ordered In0.5Al0.5N (P3m1)
functional: GW (G0W0 from PBE)
calculated E_gap: 2.05 eV
experiment: In0.5Al0.5N (alloy, wurtzite, P63mc): optical gap = 2.56 eV (film, sputtered on sapphire, degenerate n-type 10^20-10^21 cm-3, Burstein-Moss shifted)

Mn2FeTe3 (R32), (0001)-plane biaxial strain: -0.75%
functional: GGA-PBE
ε_⊥ (normal to the (0001) plane): 0.881 %

Sr2MnFeO6 (Fm-3m)
functional: PET-OMat-S (machine-learned potential)
remark: without LO-TO splitting
highest-frequency Γ mode without LO–TO splitting: 614 cm-1

A15 Mo3Ga (Pm-3n)
functional: SCAN
volume: 15.0 Å3/atom
experiment: volume = 15.05 Å³/atom (45 K, diffraction)

Au (Im-3m)
functional: AM05
volume: 17.2 Å3/atom
experiment: Au (Fm-3m): volume = 16.96 Å³/atom (diffraction)

NaCl-type MgTe, (001)-plane biaxial strain: +0.5%
functional: GGA-PBEsol
ρ_calc: 4.862 g cm⁻³
average distance from each atom to its closest neighbor: 2.946 Å
d_min(Te–first shell): 2.946 Å
longest Te–X distance (X = first-shell neighbor): 2.968 Å
ε_⊥ (normal to the (001) plane): -0.248 %
experiment: unstrained MgTe (wurtzite, P63mc): density = 3.86 g/cm³ (calculated (X-ray) density)

Ba2CuO2Cl (R-3m), (0001)-plane biaxial strain: +2%
functional: LAK
calculated E_gap: 2.62 eV

Zr6PdZn (Pm-3)
functional: GGA-PBEsol
ρ_calc: 7.543 g cm⁻³
average distance from each atom to its closest neighbor: 2.779 Å
a: 5.410 Å
average nearest-neighbor distance at the 12-coordinate Pd site: 3.022 Å

ordered Hf0.5Zr0.5N (P-6m2)
functional: GGA-PBEsol
volume: 11.6 Å3/atom

ordered ZnS0.1Se0.8Te0.1 (Cm)
functional: PET-MAD-S 1.6 (machine-learned potential)
frequency of the lowest Γ-point optical mode (negative values denote imaginary frequencies): 49.87 cm-1

GeSc2Se2Te2 (I-4m2), uniaxial strain ε = +2.25% along [100]
functional: GGA-PBE
remark: doubtful: the gap is so narrow that the bands may be inverted
directional harmonic mean hole mass ⟨1/m_h*⟩⁻¹: 0.430 m₀

PbSi3C2Ge2 (Cm)
functional: GGA-PBEsol
electronic density of states near the Fermi level (within about 0.2 eV): 0.255 states/eV per atom

FePdPt2 (Pmmm), +1.5% shear, axes [010] and [100]
functional: GGA-PBEsol
average distance from each atom to its closest neighbor: 2.688 Å
d_min(Pt–first shell): 2.688 Å
longest Pt–X distance (X = first-shell neighbor): 2.728 Å

W2Fe4ZnSn (R-3m), non-spin-polarized
functional: GGA-PBE
remark: doubtful
electronic density of states near the Fermi level (within about 0.4 eV): 0.966 states/eV per atom

Y2HfTiO7 (Cm), (100)-plane biaxial strain: +1%
functional: PET-OMAD-S (machine-learned potential)
volume: 15.4 Å3/atom

MgCl2 (P42/mnm)
functional: PBEsol+D3(BJ)-ATM
frequency of the lowest Γ-point optical mode (negative values denote imaginary frequencies): -26.34 cm-1
mean high-frequency relative permittivity: 3.118

Ag2VNbO6 (R3)
functional: PET-OMat-S (machine-learned potential)
K_0: 101 GPa

ordered Sr0.5Ca0.5Mg2Bi2 (P2/m)
functional: GGA-PBE
directional harmonic mean hole mass ⟨1/m_h*⟩⁻¹: 0.106 m₀

B2PSb (R3m), under 8 GPa pressure
functional: PET-MAD-S 1.6 (machine-learned potential)
volume: 14.0 Å3/atom

ordered Ge2Sn0.5Si0.5N4 (R3m)
functional: HSE06+D3(BJ)
calculated direct band gap: 2.806 eV

FeNi5 (P-3m1), uniaxial strain ε = +2.4% along [0001]
functional: vdW-DF-C09
calculated E_gap: 0.00 eV

CrFeSb2 (P-3m1)
functional: optB88-vdW
magnetic moment per atom: 0.63 Bohr magnetons per atom

ordered Sn0.25Si0.75 (Imm2)
functional: GFN1-xTB (tight binding)
volume: 24.1 Å3/atom

Pt2Ni6GeSi7 (Pm), at 10 GPa
functional: RPBE
calculated E_gap: 0.00 eV